DFT results

formula; space group; observed; method; result
PbBiO2Cl; I4mm; "PbBiO2Cl (alloy, I4/mmm): band gap = 2.4 eV (absorption edge in diffuse reflectance at ambient pressure); PbBiO2Cl (perite, Cmcm): density = 8.16 g/cm³"; HSE06+D3; "computed minimum vertical gap between the valence and conduction bands 2.86 eV; mass density 8.66 g/cm³; energy above the lowest-energy combination of other phases 9 meV per atom"
ramsdellite TiO2; -; TiO2 (anatase, I41/amd): smallest direct gap = 3.5 eV; HSE06; computed minimum vertical gap between the valence and conduction bands 4.28 eV
BNI; Cmc21; -; HSE06; "computed minimum vertical gap between the valence and conduction bands 1.92 eV; bandgap calculated with spin–orbit coupling (SOC) 1.27 eV"
Cs2NaLuF6; Fm-3m; -; HSE06; computed minimum vertical gap between the valence and conduction bands 9.03 eV
SnNb2O6; C2/c; -; HSE06; computed minimum vertical gap between the valence and conduction bands 2.63 eV
AlTeBr; Pnma; -; HSE06; computed minimum vertical gap between the valence and conduction bands 3.69 eV
WOF4; P-1; -; r2SCAN+D4; computed minimum vertical gap between the valence and conduction bands 4.92 eV
Tl2Hf3O7; P21/m; -; HSE06; "computed minimum vertical gap between the valence and conduction bands 3.68 eV; bandgap calculated with spin–orbit coupling (SOC) 3.32 eV; mass density 8.39 g/cm³; energy above the lowest-energy combination of other phases 60 meV per atom"
TlRhF6; R-3; -; HSE06; computed minimum vertical gap between the valence and conduction bands 2.94 eV
CsMgFeTe3; Cmcm; -; r2SCAN+rVV10; computed minimum vertical gap between the valence and conduction bands 1.07 eV
Mn2WF7; C2/m; -; r2SCAN+U; computed minimum vertical gap between the valence and conduction bands 3.02 eV
Fr2HfCl6; I4/mmm; -; HSEsol; "computed minimum vertical gap between the valence and conduction bands 5.67 eV; mass density 3.35 g/cm³; energy above the lowest-energy combination of other phases 73 meV per atom"
orthorhombic NaClO4; Cmcm; -; HSE06; computed minimum vertical gap between the valence and conduction bands 8.24 eV
FeAsS; Fdd2; FeAsS (P21/c): band gap = 0.78 eV; HSE06; computed minimum vertical gap between the valence and conduction bands 1.44 eV
strontianite (SrCO3); Pnma; density = 3.7 g/cm³ (strontianite, 298 K); HSE06; "computed minimum vertical gap between the valence and conduction bands 6.50 eV; mass density 3.74 g/cm³; energy above the lowest-energy combination of other phases -461 meV per atom"
AgHg4O4F; C2/c; -; r2SCAN+rVV10; computed minimum vertical gap between the valence and conduction bands 1.12 eV
MnSiF6; R-3; -; PBE+U; computed minimum vertical gap between the valence and conduction bands 5.62 eV
Cu2NiO3; C2/m; -; r2SCAN; computed minimum vertical gap between the valence and conduction bands 0.26 eV
LiTlO2; I41/amd; -; HSE06; "computed minimum vertical gap between the valence and conduction bands 2.61 eV; bandgap calculated with spin–orbit coupling (SOC) 1.18 eV; mass density 8.48 g/cm³; energy above the lowest-energy combination of other phases 48 meV per atom"
Li3RuO3; P1; -; HSE06; computed minimum vertical gap between the valence and conduction bands 1.81 eV
LiCr2VO7; P1; -; r2SCAN+U; computed minimum vertical gap between the valence and conduction bands 0.68 eV
MnV2O5; C2/c; -; r2SCAN+U; computed minimum vertical gap between the valence and conduction bands 1.36 eV
CoMn2F6; P42/mnm; -; r2SCAN+U; computed minimum vertical gap between the valence and conduction bands 3.55 eV
NaBa2TcH6; Fm-3m; -; HSE06; computed minimum vertical gap between the valence and conduction bands 2.42 eV